C10H8Br2Fe (P21), at 2 GPa / r²SCAN+D3(BJ) / a-axis length: 5.924 Å / b: 9.682 Å / cell length c: 7.524 Å / theoretical density: 2.678 g/cm3 / mean nearest-neighbour (NN) spacing: 1.230 Å / minimum first-shell coordination distance d_min of Br: 1.873 Å; vs measured: C10H8Br2Fe (P21): a = 6.229, b = 10.024, c = 7.835 Å (single crystal, 100 K, single-crystal X-ray diffraction, on the paper's own axes)
MoIn2SbO8 (Cmmm) / r²SCAN / a-axis length: 6.665 Å / b: 6.860 Å / cell length c: 6.410 Å / theoretical density: 6.519 g/cm3 / mean nearest-neighbour (NN) spacing: 1.989 Å
tetragonal Ta3Cu5 (P4/mmm) / r²SCAN / a-axis length: 2.767 Å / cell length c: 14.63 Å / theoretical density: 12.75 g/cm3 / mean nearest-neighbour (NN) spacing: 2.618 Å / minimum first-shell coordination distance d_min of Ta: 2.742 Å / maximum first-shell Ta–neighbour separation r_max: 2.767 Å
Kr (Fm-3m), at 8 GPa / HSE06+D3 / a-axis length: 4.879 Å / theoretical density: 4.792 g/cm3 / mean nearest-neighbour (NN) spacing: 3.450 Å / minimum first-shell coordination distance d_min of Kr: 3.450 Å / maximum first-shell Kr–neighbour separation r_max: 3.450 Å / volumetric strain: -46.80 %; vs measured: Kr (fcc, Fm-3m) at ambient pressure: a = 5.72 Å; Kr (solid, Fm-3m) at ambient pressure: density = 2.8 g/cm³ (solid)
Na2Fe2OSe2 (I4/mmm), spins parallel / GGA-PBEsol / a-axis length: 4.010 Å / cell length c: 14.68 Å / theoretical density: 4.667 g/cm3 / mean nearest-neighbour (NN) spacing: 2.350 Å; vs measured: Na2Fe2OSe2 (I4/mmm): a = 4.107, c = 14.641 Å (300 K, powder X-ray diffraction)
wurtzite-derived Mg2PN3, (100) plane strained biaxially by -1.2% / HSE / a-axis length: 9.784 Å / b: 5.573 Å / cell length c: 4.636 Å / theoretical density: 3.195 g/cm3 / mean nearest-neighbour (NN) spacing: 1.769 Å / minimum first-shell coordination distance d_min of N: 1.610 Å; vs measured: Mg2PN3 (Cmc21): a = 9.705 Å (powder X-ray diffraction, on the paper's own axes)
monoclinic La4GeAsTe2 (P2/m), (010) plane strained biaxially by -0.5% / r²SCAN / a-axis length: 7.714 Å / b: 4.495 Å / cell length c: 7.868 Å / theoretical density: 6.172 g/cm3 / mean nearest-neighbour (NN) spacing: 3.120 Å / minimum first-shell coordination distance d_min of Te: 3.276 Å
SrCoInF7 (C2/c) / PBE+U / a-axis length: 9.563 Å / b: 9.527 Å / cell length c: 7.705 Å / interaxial angle β in the conventional cell: 128.0 degrees
monoclinic YWAs3 (P21/m) / r²SCAN / a-axis length: 7.365 Å / b: 4.277 Å / cell length c: 10.06 Å / theoretical density: 5.482 g/cm3 / mean nearest-neighbour (NN) spacing: 2.497 Å / interaxial angle β in the conventional cell: 108.0 degrees
NbMn2S6 (C2/m) / rVV10 / a-axis length: 12.98 Å / b: 3.380 Å / cell length c: 8.039 Å / theoretical density: 3.906 g/cm3 / mean nearest-neighbour (NN) spacing: 2.369 Å / interaxial angle β in the conventional cell: 107.7 degrees
Fe3Pt2Ni (C2/m), at 9 GPa / GGA-PBEsol / a-axis length: 12.73 Å / b: 2.609 Å / cell length c: 4.448 Å / theoretical density: 13.93 g/cm3 / mean nearest-neighbour (NN) spacing: 2.512 Å / minimum first-shell coordination distance d_min of Ni: 2.517 Å
monoclinic Fe5CoNi (Cm), (100) plane strained biaxially by -3% / r²SCAN / a-axis length: 9.402 Å / b: 2.756 Å / cell length c: 6.149 Å / theoretical density: 8.401 g/cm3 / mean nearest-neighbour (NN) spacing: 2.412 Å / minimum first-shell coordination distance d_min of Ni: 2.426 Å
rhombohedral ZnCN2 (R-3m), uniaxial strain ε = +2% along [1-100] / r²SCAN+rVV10 / a-axis length: 3.265 Å / cell length c: 13.99 Å / theoretical density: 4.123 g/cm3 / mean nearest-neighbour (NN) spacing: 1.461 Å / minimum first-shell coordination distance d_min of N: 1.229 Å / maximum first-shell N–neighbour separation r_max: 1.229 Å
tetragonal YWO4 (I41/a), pressure: 9 GPa / r²SCAN / a-axis length: 5.140 Å / cell length c: 10.64 Å / theoretical density: 7.958 g/cm3 / mean nearest-neighbour (NN) spacing: 1.926 Å / minimum first-shell coordination distance d_min of W: 1.860 Å / maximum first-shell W–neighbour separation r_max: 1.860 Å
rhombohedral Nb5C4N (R-3m), pressure: 10 GPa / r²SCAN / a-axis length: 3.128 Å / cell length c: 38.36 Å / theoretical density: 8.073 g/cm3 / mean nearest-neighbour (NN) spacing: 2.200 Å / minimum first-shell coordination distance d_min of C: 2.177 Å / maximum first-shell C–neighbour separation r_max: 2.228 Å
C4H10 (P21/c) / HSE06+D3 / a-axis length: 5.618 Å / theoretical density: 0.895 g/cm3 / mean nearest-neighbour (NN) spacing: 1.093 Å / interaxial angle β in the conventional cell: 105.4 degrees / minimum first-shell coordination distance d_min of C: 1.091 Å / maximum first-shell C–neighbour separation r_max: 1.096 Å; vs measured: a = 5.708, b = 5.174, c = 7.87 Å (65 K, neutron powder diffraction, on the paper's own axes)
Gd2S3-type Y2O3, (001) plane strained biaxially by -0.8% / r²SCAN / a-axis length: 5.929 Å / b: 3.290 Å / cell length c: 13.03 Å / theoretical density: 5.901 g/cm3 / mean nearest-neighbour (NN) spacing: 2.260 Å / minimum first-shell coordination distance d_min of O: 2.212 Å; vs measured: unstrained Y2O3 (cubic, Ia-3): density = 5.03 g/cm³ (X-ray density)
Ti2RuNiBi2 (I-42d), +1.6% biaxial strain in the (001) plane / HSE / a-axis length: 6.215 Å / cell length c: 12.03 Å / theoretical density: 9.627 g/cm3 / mean nearest-neighbour (NN) spacing: 2.607 Å / minimum first-shell coordination distance d_min of Bi: 2.601 Å / maximum first-shell Bi–neighbour separation r_max: 3.128 Å
tetragonal MgPtGa (I4mm) / r²SCAN / a-axis length: 3.331 Å / cell length c: 8.505 Å / theoretical density: 10.18 g/cm3 / mean nearest-neighbour (NN) spacing: 2.693 Å / minimum nearest-neighbour distance for Pt: 2.679 Å
orthorhombic CeGa (Cmcm) / GGA-PBEsol / a-axis length: 4.288 Å / b: 11.03 Å / cell length c: 4.071 Å / theoretical density: 7.238 g/cm3 / mean nearest-neighbour (NN) spacing: 2.822 Å / minimum first-shell coordination distance d_min of Ga: 2.573 Å; vs measured: a = 4.473, b = 11.339, c = 4.201 Å (on the paper's own axes)
ZnAl2O4 spinel / HSE / a-axis length: 8.089 Å / theoretical density: 4.601 g/cm3 / mean nearest-neighbour (NN) spacing: 1.919 Å / minimum first-shell coordination distance d_min of Zn: 1.954 Å / maximum first-shell Zn–neighbour separation r_max: 1.954 Å; vs measured: a = 8.09 Å (spinel), density = 4.62 g/cm³ (gahnite)
tetragonal Ta3Pb (I-42m), (110) plane strained biaxially by -4.5% / r²SCAN / a-axis length: 10.72 Å / cell length c: 5.444 Å / theoretical density: 16.01 g/cm3 / mean nearest-neighbour (NN) spacing: 2.752 Å / minimum first-shell coordination distance d_min of Ta: 2.638 Å / maximum first-shell Ta–neighbour separation r_max: 3.325 Å
triclinic C6H4ClNO2 (P1), pressure: 4 GPa / r²SCAN+D3(BJ) / a-axis length: 3.365 Å / b: 6.523 Å / cell length c: 6.669 Å / theoretical density: 2.037 g/cm3 / mean nearest-neighbour (NN) spacing: 1.206 Å / minimum first-shell coordination distance d_min of H: 1.077 Å; vs measured: C6H4ClNO2 (P1): a = 3.678, b = 6.937, c = 7.037 Å (single crystal, 90 K, single-crystal X-ray diffraction, on the paper's own axes)
monoclinic VSnS2Se2 (C2/m) / r²SCAN+rVV10 / a-axis length: 13.28 Å / b: 3.547 Å / cell length c: 6.379 Å / theoretical density: 4.905 g/cm3 / mean nearest-neighbour (NN) spacing: 2.478 Å / interaxial angle β in the conventional cell: 118.1 degrees